Sb2 Sn1 Te4 [R-3m], Se_{Te} (3-fold site), substitution level 1/16 / r2SCAN+rVV10 / substitution energy -0.11 eV
chalcopyrite ZnSiAs2, In_{Si}, substitution level 1/8 / DFT (LDA) / computed widest gap near the Fermi level 0.917 eV / computed gap between filled and empty levels 0.000 eV [experiment: undoped ZnSiAs2 (I-42d): band gap = 1.74 eV (experimental pseudodirect gap quoted from Landolt-Börnstein)]
sodium carbide (NaC) [Immm], (010) facet, 10.8 Å thick / hybrid DFT (HSE06) / computed band gap 4.56 eV
Y-Pd-Au-Ag compound YPdAuAg [I-4m2], (100) facet, 4.2 Å thick / hybrid DFT (HSE06) (remark: doubtful) / density of states within about 0.2 eV of the Fermi level 0.371 states/eV per atom
Ag1 C1 F3 O3 S1 [R-3], ultrathin sheet, layer number N = 1 / rev-vdW-DF2 / cleavage energy 0.10 J/m2
scandium platinum selenide (Sc6PtSe5) [C2/m] / DFT (r2SCAN) / lattice constant a 6.740 Å / lattice constant b 11.67 Å / lattice constant c 6.734 Å / density 5.718 g/cm³ / mean distance to the nearest neighbour 2.668 Å / β of the conventional cell 109.5 °
aluminum nitride (AlN) [F-43m], Co_{Al}, substitution level 1/27 / hybrid DFT (HSE06) / net spin moment of the cell 4 μB / largest spin moment on one atom 2.930 μB
tantalum vanadium nitride (Ta4VN5) [P-6m2], Ni_{V}, substitution level 1/4 / DFT (r2SCAN) / lattice constant a 2.923 Å / lattice constant c 14.11 Å / mean distance from the doped site to its 6 nearest neighbours 2.239 Å / change in volume per atom 0.735 %
Zr-Co-Ni compound Zr4CoNi [I422], (100) facet, 12.7 Å thick / hybrid DFT (HSE06) (remark: doubtful: it includes the strain energy of another functional's geometry) / surface energy 1.92 J/m2
cadmium chloride (CdCl2) [R-3m] / HSE06@PBE / computed smallest direct gap 4.985 eV [experiment: band gap = 6.4 eV (single crystal, near-normal-incidence reflectance)]
Mg-Rh-Ag compound Mg4Rh2Ag3 [P-3m1] / mBEEF / density of states within about 0.2 eV of the Fermi level 0.301 states/eV per atom
rock-salt ZrC [Fm-3m] / rev-vdW-DF2 / density of states within about 0.4 eV of the Fermi level 0.158 states/eV per atom